Calculated properties

Crystal	Symmetry	System	Functional	Remark	Result	observed
ZnCu2GeS2Se2	Fmm2	-	r2SCAN+rVV10	-	calculated widest gap in the density of states around EF 0.420 eV; calculated E_LUMO − E_HOMO 0.420 eV	ZnCu2GeS2Se2 (alloy, I-4): band gap 1.69 eV (film, external quantum efficiency edge)
InAlP2	Cm	Se substituting for P (site 1 of 6), 1 in 18	HSE06	-	calculated widest gap in the density of states around EF 2.205 eV; calculated E_LUMO − E_HOMO 0.000 eV	Al0.5In0.5P (alloy, F-43m): smallest direct gap 2.69 eV (film, 5 K)
Pb7SSe4Te2	C2/m	-	r2SCANh	-	calculated widest gap in the density of states around EF 1.108 eV; calculated E_LUMO − E_HOMO 1.108 eV	-
TaAgCaS4	Cmcm	Sb-for-Ca substitution (Sb_Ca), 1 in 4	SCAN0	doubtful: a hybrid seldom loses a moment, so this one has probably kept a false state from its start	calculated widest gap in the density of states around EF 1.992 eV; calculated E_LUMO − E_HOMO 0.000 eV; net magnetic moment of the simulation cell (spin only) 0.000 μ_B; highest spin moment of any atom 0.000 μ_B	-
Mn2Ca2O2SSe	P1	Cu-for-Mn substitution (Cu_Mn) (9-fold site), 1 in 8	DD-RSH-CAM	doubtful	calculated widest gap in the density of states around EF 3.196 eV	-
BiSrSe2F	-	two-dimensional crystal	HSE06	doubtful: the cell's symmetry or starting geometry may have kept it from a lower structure	calculated widest gap in the density of states around EF 1.266 eV; calculated E_LUMO − E_HOMO 1.266 eV	-
beta-HfMo2O8	C2/c	V substituting for Mo, 1 in 8	r2SCAN	doubtful	calculated widest gap in the density of states around EF 2.392 eV	-
orthorhombic MgGeN2	Pna21	-	vdW-DF-C09	-	calculated widest gap in the density of states around EF 2.834 eV; calculated E_LUMO − E_HOMO 2.834 eV	MgGeN2 (Pna21): band gap 4.28 eV (film, optical transmittance)
Ag2B2SSe3	C2	Te-for-Se substitution (Te_Se) (site 1 of 2), 1 in 12	PBEsol	-	calculated widest gap in the density of states around EF 1.421 eV; calculated E_LUMO − E_HOMO 1.421 eV	-
MoW3S2Se6	Cm	Nb-for-W substitution (Nb_W) (next to 6 Se), 1 in 6	HSE12s	-	calculated widest gap in the density of states around EF 0.776 eV; calculated E_LUMO − E_HOMO 0.000 eV	-
beta-GaS	P63/mmc	Si substituting for Ga, 1 in 16	r2SCAN+D3(BJ)	-	calculated widest gap in the density of states around EF 1.651 eV; calculated E_LUMO − E_HOMO 0.000 eV	undoped GaS (P63/mmc): band gap 2.5 eV
monoclinic WZnO4	-	Ir-for-Zn substitution (Ir_Zn), 1 in 4	PBEsol	-	calculated widest gap in the density of states around EF 1.093 eV; calculated E_LUMO − E_HOMO 0.000 eV	-